{"compound": "4H-SZn", "system": "+0.75% isotropic strain within the (0001) plane", "measured": "unstrained SZn (F-43m): highest zone-centre phonon 278 cm⁻¹ (at 16 K, by Raman scattering)", "method": "DFT-PBEsol", "remark": "without LO-TO splitting", "top optical phonon [cm⁻¹]": 335}
{"compound": "lanthanum tin tantalum oxide (LaSn2TaO6)", "space_group": "C2/m", "method": "MACE-MPA-0 (machine-learned potential)", "remark": "without LO-TO splitting", "top optical phonon [cm⁻¹]": 739}
{"compound": "GeHfNiSi", "space_group": "Pm", "method": "DFT-PBEsol", "density of states within about 0.2 eV of the Fermi level [states/eV per atom]": 0.518}
{"compound": "sodium nickel cobalt arsenide (Na2NiCoAs2)", "space_group": "P-4m2", "method": "PET-OMat-S (machine-learned potential)", "volume [Å³ per atom]": 18}
{"compound": "Ge2Si2TaTi", "space_group": "F222", "method": "DFT (r2SCAN)", "longest distance from Ge to its first shell of neighbours [Å]": 2.878}
{"compound": "NaCu2 intermetallic", "space_group": "Fd-3m", "system": "using the NaPt2 cell parameters", "method": "DFT (r2SCAN)", "bulk modulus [GPa]": 31}
{"compound": "barium aluminum hafnium oxide (BaAl2HfO6)", "space_group": "I-42m", "method": "DFT-PBEsol", "mean electron mass [electron masses]": 1.69}
{"compound": "ordered Si0.5Ge0.5", "space_group": "Pmm2", "method": "DFT-PBE", "lattice constant a [Å]": 3.975, "lattice constant b [Å]": 7.940, "lattice constant c [Å]": 5.599, "density [g/cm³]": 3.785, "mean distance to the nearest neighbour [Å]": 2.405, "shortest distance from Si to another atom [Å]": 2.375}
{"compound": "Co3NiSi4", "space_group": "R3", "system": "at 8 GPa", "method": "DFT-PBE", "volume [Å³ per atom]": 11}
{"compound": "layered hexagonal AlN", "space_group": "P6_3/mmc", "system": "+0.75% isotropic strain within the (10-10) plane", "measured": "unstrained AlN (P63mc): electronic permittivity 4.6; unstrained AlN (wurtzite, P63mc): refractive index 2.15 (300 K, infrared)", "method": "DFT (r2SCAN)", "lowest optical phonon at the zone centre (negative if imaginary) [cm⁻¹]": 209.8, "mean electronic relative permittivity": 4.322, "long-wavelength refractive index (mean over directions)": 2.079}
{"compound": "GePbSn2", "space_group": "Pm", "method": "PET-OMAD-S (machine-learned potential)", "bulk modulus [GPa]": 40}
{"compound": "potassium thallium aluminum fluoride (KTlAl2F8)", "space_group": "Cmmm", "method": "DFT-PBEsol", "volume [Å³ per atom]": 13}
{"compound": "Pd2Co3 intermetallic", "space_group": "R-3m", "method": "DFT-PBE", "density [g/cm³]": 10.03, "mean distance to the nearest neighbour [Å]": 2.558, "lattice constant a [Å]": 2.652, "lattice constant c [Å]": 31.78, "mean distance from the Co site to its 12 nearest neighbours [Å]": 2.618}
{"compound": "rutile MnF2", "space_group": "P42/mnm", "measured": "ordered moment 5 μB (rutile, for Mn)", "method": "DFT (r2SCAN)", "largest spin moment on one atom [μB]": 4.250}
{"compound": "potassium lithium vanadium sulfide (K2LiVS4)", "space_group": "Fddd", "system": "+2% isotropic strain within the (001) plane", "method": "PBEsol+U", "mean electron mass [electron masses]": 1.83}
{"compound": "WTiMo2Te8", "space_group": "Cm", "system": "+1.5% biaxial strain in the (100) plane", "method": "rev-vdW-DF2", "lattice constant a [Å]": 28.02, "lattice constant b [Å]": 3.623, "lattice constant c [Å]": 6.308, "density [g/cm³]": 7.688, "mean distance to the nearest neighbour [Å]": 2.748, "shortest distance from W to its first shell of neighbours [Å]": 2.751}